DFT results

## Na4SnSe4 (space group P-421c)
PET-MAD-S 1.6 (machine-learned potential) results
formation enthalpy: -1.10 eV atom⁻¹

## USbTe (space group P4/nmm)
HSE06 hybrid DFT results
density of states within about 0.4 eV of the Fermi energy: 0.454 states/eV per atom
spin polarisation near the Fermi level: 61.08 %
maximum site-projected spin moment: 2.613 μB
observed: ordered moment 1.93 μB (tetragonal P4/nmm, single crystal, for U, magnetization)

## In3Ga2P2As3 (space group Cm), neutral P-on-As antisite (next to 3 Ga and 1 In), 30-atom cell, from the pure elements
WC results
remark: doubtful: it includes the strain energy of another functional's geometry
formation enthalpy: -0.02 eV

## Mo2BaF8 (space group Immm), (010) facet, 4.2 Å thick film
r²SCAN+D3(BJ) results
remark: not the ground state
surface energy per unit area: 0.23 J/m^2

## Zr2Pd4ZnAl (space group P-3m1), neutral Zn vacancy, 72-atom cell
AM05 results
density of states within about 0.4 eV of the Fermi energy: 0.578 states/eV per atom

## PtBaO3 (space group P63mc)
r2SCAN meta-GGA results
crystallographic density Dx: 8.053 g/cc
mean nearest-neighbour distance: 2.180 Å
unit-cell edge length a: 5.703 Å
c lattice constant: 5.571 Å
mean interatomic distance between platinum and its 6 nearest neighbouring atoms: 2.039 Å

## Al4CuTi2 (space group R3m)
EAM (force field) results
V/N: 16.5 Å3/atom

## CrPd3Au2 (space group C2/m), W substituting for Cr, 1 in 6
r2SCAN meta-GGA results
remark: not the ground state; doubtful
ΔE_sub: 0.39 eV

## SnTi4Te8 (space group F-43m), (001) facet, 5.6 Å thick film
HSEsol results
computed band gap: 0.42 eV

## Zr6CO2 (space group P-31m), (10-10) facet, 4.9 Å thick film
r2SCAN meta-GGA results
E_vac − EF: 3.14 eV

## GaZn2AgSe4 (space group I-42m)
r²SCAN+D4 results
computed largest spacing between adjacent energy levels near the Fermi level: 1.272 eV
computed HOMO-LUMO gap: 1.272 eV

## B19 PtTi (space group Pmma), (110) facet, 7.1 Å thick film
r2SCAN meta-GGA results
E_vac − EF: 4.24 eV